Computed values

PET-OMat-S (machine-learned potential) run on Mn2WSi (P4/mmm), germanium substitutional on silicon, 1 in 8 finished: substitution energy = 0.92 eV
AM05 run on Hg4CdSe2Te3 (I-4m2), (100) slab, 9.0 Å film finished: IP = 5.06 eV
r2SCAN+SOC run on CuLa3 (Imm2), (100) slab, 9.0 Å film finished: calculated band-gap energy = 0.00 eV
optB86b-vdW run on Ir3RuY2Si4 (P-4m2) finished: mean density of states in a window of roughly ±0.4 eV centred on E_F = 0.505 states/eV per atom
DFT-r2SCAN run on Mo3Nb2Ti (Cmm2), (010) slab, 11.3 Å film finished: workfunction = 4.54 eV
DFT-PBEsol run on AgFeSc2 (P4/mmm), neutral silver self-interstitial, 32-atom cell finished: mean density of states in a window of roughly ±0.4 eV centred on E_F = 0.568 states/eV per atom
HISS run on β-MoMgO4, gallium substitutional on magnesium (site 2 of 2), 12.5% Ga finished: calculated width of the largest electronic gap close to E_F = 3.363 eV, calculated gap between the highest occupied and lowest unoccupied levels = 2.318 eV, total magnetization of the cell = 1 Bohr magnetons [experiment: MoMgO4 (C2/m): optical gap = 4.97 eV (the energy at which the edge's Urbach tails converge, from 100 to 500 K, by optical absorption, on a single crystal)]
HSEsol run on CsRbHOCl (Cm), (010) surface, 10.8 Å film finished: calculated smallest direct gap = 3.250 eV
MS-B86bl run on Sn2PbSe2Te (P3m1), (11-20) slab, 6.5 Å film finished: calculated smallest direct gap = 0.918 eV
r2SCAN+SOC run on AgAuLaGe2 (I-4m2), (100) slab, 8.7 Å film (remark: doubtful: it includes the strain energy of another functional's geometry) finished: surface energy per unit area = 1.17 J m⁻²
DFT (LDA) run on BaZrO3 (I4/mcm), C substituting for O (6-fold site), 1 in 24 (remark: doubtful) finished: calculated width of the largest electronic gap close to E_F = 0.964 eV [experiment: undoped BaZrO3 (cubic perovskite, Pm-3m): band gap = 5.3 eV]
DFT-PBEsol run on Mg5Ag4Zn (P4/mmm) (remark: doubtful) finished: mean density of states in a window of roughly ±0.4 eV centred on E_F = 0.273 states/eV per atom
DFT-r2SCAN run on Nb5W2 (I4/mmm), (100) surface, 6.4 Å film finished: workfunction = 3.74 eV
DFT-r2SCAN run on RhCo3Y2B4C2 (C222) finished: E_form = -0.51 eV atom⁻¹
HSEsol run on LaMg4Ba3 (P4/mmm), (110) slab, 14.6 Å film finished: calculated band-gap energy = 0.00 eV
DFT-r2SCAN run on Ca2Ga5Al3 (P-4m2), neutral Al-on-Ga antisite (site 3 of 4), 30-atom cell finished: mean density of states in a window of roughly ±0.4 eV centred on E_F = 0.231 states/eV per atom
DFT-HSE06 run on PdRh5 (P4/mmm), (110) slab, 7.6 Å film finished: calculated band-gap energy = 0.00 eV
vdW-DF-C09 run on Sc2PTe2 (R-3m) (remark: doubtful: it includes the strain energy of another functional's geometry) finished: E_form = -1.21 eV atom⁻¹
WC run on Al5P3As2 (Cm), (010) slab, 5.9 Å film finished: electron affinity = 5.03 eV
DFT-PBEsol run on BaSrMg2Bi4 (I4mm), Pb substituting for Bi (site 2 of 3), 1 in 20 (remark: doubtful: the moment doesn't fit the electron count, so bands are partly filled on this k-mesh) finished: calculated gap between the highest occupied and lowest unoccupied levels = 0.000 eV
r2SCAN+SOC run on Cd2SrGe2 (I4/mmm), aluminum substitutional on germanium, 1 in 10 finished: mean density of states in a window of roughly ±0.4 eV centred on E_F = 0.283 states/eV per atom
DFT-r2SCAN run on Bi2Mg2NaK (P4mm), germanium substitutional on bismuth (site 1 of 2), 1 in 8 finished: calculated width of the largest electronic gap close to E_F = 0.648 eV, calculated gap between the highest occupied and lowest unoccupied levels = 0.000 eV
DFT (LDA) run on Cd2Hg (I4/mmm) finished: mean density of states in a window of roughly ±0.2 eV centred on E_F = 0.289 states/eV per atom, average v_F = 12.85 10⁵ m/s
r2SCAN+SOC run on Al2Pt8Rh (C2/m), (100) slab, 13.3 Å film finished: workfunction = 4.91 eV
DFT (LDA) run on MnMgTeO6 (P312) (remark: not the ground state) finished: largest local spin magnetic moment μ_spin = 2.582 Bohr magnetons
DFT-PBEsol run on Al2TaTiC4 (C2/m), (010) slab, 6.2 Å film finished: workfunction = 4.87 eV
DFT-PBEsol run on RbLi2YCl6 (R-3), (11-20) surface, 9.7 Å film finished: IP = 7.22 eV
DFT-HSE06 run on Cu2Al2Rh (P4/m) (remark: doubtful: it includes the strain energy of another functional's geometry) finished: E_form = -0.51 eV atom⁻¹
DFT-HSE06 run on CsBeCl3 (C2/m), (110) surface, 14.0 Å film finished: calculated band-gap energy = 6.51 eV
PET-OMAD-S (machine-learned potential) run on RbNaZnS2 (C2/c) finished: E_form = -1.03 eV atom⁻¹
DFT-HSE06 run on Ge5S2Se2Te (R3m), neutral antisite selenium on the sulfur sublattice (site 1 of 2), 40-atom cell finished: calculated width of the largest electronic gap close to E_F = 0.455 eV, calculated gap between the highest occupied and lowest unoccupied levels = 0.455 eV
DD-r2SCANH run on InTl2ScBr6 (R3), neutral thallium monovacancy (site 2 of 2), 30-atom cell finished: calculated width of the largest electronic gap close to E_F = 1.941 eV, calculated gap between the highest occupied and lowest unoccupied levels = 1.615 eV, total magnetization of the cell = 1 Bohr magnetons, largest local spin magnetic moment μ_spin = 0.398 Bohr magnetons